Computed values

DFT (PBE) run on Al2PAs (R3m) finished: ΔH_f = -0.55 eV atom⁻¹
r2SCAN meta-GGA run on TiNbSi4 (P2_1/m) finished: ΔH_f = -0.47 eV atom⁻¹
DFT-LDA run on B2 MgY (Pm-3m) finished: ΔH_f = -0.10 eV atom⁻¹ [measured: formation enthalpy = -25.2 kJ/mol (powder)]
DFT-LDA run on InP (remark: doubtful: it includes the strain energy of another functional's geometry) finished: ΔH_f = -0.21 eV atom⁻¹ [measured: formation enthalpy = -88.7 kJ/mol (298 K)]
DFT (PBE) run on Sc2AlN3 (C2/m) (remark: doubtful: it includes the strain energy of another functional's geometry) finished: ΔH_f = -1.60 eV atom⁻¹
PBEsol+D3(BJ) run on CdMgZn2Se4 (P-42m) (remark: doubtful: it includes the strain energy of another functional's geometry) finished: ΔH_f = -0.67 eV atom⁻¹
PET-OMat-S+D3(BJ) (machine-learned potential) run on Cs2Ge2I3Br3 (Cm) finished: ΔH_f = -1.25 eV atom⁻¹
PET-MAD-S 1.6 (machine-learned potential) run on InAl3N2P2 (Pm) finished: ΔH_f = -0.68 eV atom⁻¹
PW91 run on InGaAl4As4Sb2 (Cm) (remark: doubtful: it includes the strain energy of another functional's geometry) finished: ΔH_f = -0.35 eV atom⁻¹
DFT (PBE) run on GeSc2Se2Te2 (Imm2) finished: ΔH_f = -0.97 eV atom⁻¹
PET-OMat-S (machine-learned potential) run on ThCr2Si2-type BaRu2As2 finished: ΔH_f = -0.66 eV atom⁻¹
PBE+D3(BJ) run on ZrPbPBr (Pmn21) finished: ΔH_f = -0.79 eV atom⁻¹